formula	space group	system	method	remark	result	experiment
Li3Sb	Fm-3m	-	PBE0	-	calculated smallest direct gap 3.949 eV	Li3Sb (Fm-3m): smallest direct gap 3.1 eV (film, optical)
RbLaO2	R-3m	at 2.5 GPa	DFT (PBEsol)	without LO-TO splitting	top optical phonon 424 cm⁻¹	-
MgZnO2	R-3m	-	PBE0@PBE	-	calculated smallest direct gap 5.568 eV	MgZnO2 (alloy, P63mc): band gap 4.5 eV (film)
cuprous oxide	Pn-3m, no. 224	under biaxial strain of -1% in the (001) plane	PET-OMAD-S+D3(BJ) (machine-learned potential)	-	energy relative to the unstrained cell -0.121 meV/atom; mean in-plane stress, positive in tension 0.152 GPa	-